Q: What does PBE give for the SiGeO₄(100) surface in P2₁ (4.4 Å thick layer)?
A: The calculated direct band gap is 4.133 eV.

Task: estimate the LDA result for the (10-10) surface of wurtzite AlN in P63mc (21.4 Å film).
Answer: calculated direct band gap 2.949 eV
In the lab, bulk AlN (wurtzite, P63mc) shows a band gap of 6.23 eV (direct).

Q: What does HSE06 give for a (010) surface slab of SrCaH₄ (slab thickness of about 14 Å, indexed in the ordered cell, H atoms nearest the surface replaced with Cl)?
A: The calculated direct band gap is 4.382 eV.

Task: estimate the HSE06 result for rhombohedral bismuth triselenide in R3̄m.
Answer: calculated direct band gap 0.588 eV
In experiments on it, the band gap is 0.27 eV (tetradymite, 298 K).

Task: estimate the PBE result for Cd₄SeTe₃ in Cm.
Answer: calculated direct band gap 0.376 eV

Task: estimate the rev-vdW-DF2 result for a 2D sheet of Ge₂SeTe in P2₁/m (2-layer stack) (remark: doubtful: the cells may differ in a second way, such as a distortion that only some of them made, so their differences needn't come from the stated change).
Answer: calculated direct band gap 0.446 eV

Task: estimate the HSEsol result for a sheet of Pd2TeSe3 in P21 (2 layers).
Answer: calculated direct band gap 1.502 eV

Task: estimate the HSE06 result for the (110) surface of strontium hydride (SrH₂) in Fm3̄m (8.3 Å thick layer).
Answer: calculated direct band gap 2.607 eV

Q: What does HSE06@PBE give for the CdZnSeTe(112̄0) surface in P3m1 (4.3 Å thick layer)?
A: The calculated direct band gap is 3.216 eV.

Task: estimate the PW91 result for the polar orthorhombic hafnium dioxide(100) surface in Pca2₁ (7.9 Å thick layer).
Answer: calculated direct band gap 4.072 eV
Experiment gives bulk HfO2 (phase not stated) a smallest direct gap of 5.9 eV.

Task: estimate the GLLB-SC result for the wurtzite gallium(III) arsenide(101̄0) surface (6.9 Å thick layer).
Answer: calculated direct band gap 1.944 eV
Experiment gives bulk GaAs (F-43m) a band gap of 1.42 eV (300 K, bulk).

Q: What does PBE0@PBE give for β-germanium(IV) nitride?
A: The calculated direct band gap is 4.160 eV.

Task: estimate the LDA result for the (100) surface of Sr2MgWO6 in I4/m (11.1 Å film).
Answer: calculated direct band gap 1.721 eV
In experiments on bulk Sr2MgWO6 (I4/m), the optical gap is 3.6 eV (at room temperature, from the onset of optical absorption).

Q: What does HSE06 give for the In₄AlAs₂Sb₃(010) surface in Cm (8.9 Å thick layer)?
A: The calculated direct band gap is 1.625 eV.

Q: What does PBEsol+D3 give for a 2D sheet of cadmium(II) chloride (CdCl₂) in R3̄m (3-layer stack)?
A: The calculated direct band gap is 3.842 eV.
In the lab, bulk CdCl2 (R-3m) shows a band gap of 6.4 eV (single crystal, near-normal-incidence reflectance).

Task: estimate the TPSS result for a 2D sheet of GeSb₂S₂Te₂ in R3m (1 monolayer).
Answer: calculated direct band gap 0.617 eV

Q: What does PBE give for a 2D sheet of ZnBi₂Te₄ in R3̄m (2-layer stack)?
A: The calculated direct band gap is 0.570 eV.

Q: What does HSE06 give for the Ge₂N₂O(110) surface in Imm2 (5.9 Å thick layer)?
A: The calculated direct band gap is 3.004 eV.

Q: What does PBE0@PBE give for the (010) surface of pentalithium aluminate (Li₅AlO₄) in Pmmn (6.4 Å thick layer)?
A: The calculated direct band gap is 5.283 eV.

Q: What does PBE+D3(BJ) give for the (110) surface of rock-salt RbH in Fm-3m (8.4 Å film)?
A: The calculated direct band gap is 2.621 eV.
In the lab, bulk RbH (Fm-3m) shows a band gap of 4.91 eV (powder, optical transmission).

Task: estimate the HSE06@PBE result for the Ruddlesden-Popper barium orthostannate(001) surface (13.2 Å thick layer).
Answer: calculated direct band gap 4.149 eV

Q: What does LDA give for the (10-10) surface of 2H-CuGaO2 in P63/mmc (5.1 Å film)?
A: The calculated direct band gap is 1.500 eV.
In the lab, bulk CuGaO2 (Pna21) shows a band gap of 1.47 eV (powder, diffuse reflectance absorption edge).

Task: estimate the LDA result for a 2D sheet of SiH in P3̄m1 (3-layer stack).
Answer: calculated direct band gap 2.130 eV

Q: What does HSE06 give for the (100) surface of calcium metatantalate (CaTa₂O₆) in P4₂/mnm (9.8 Å thick layer)?
A: The calculated direct band gap is 4.394 eV.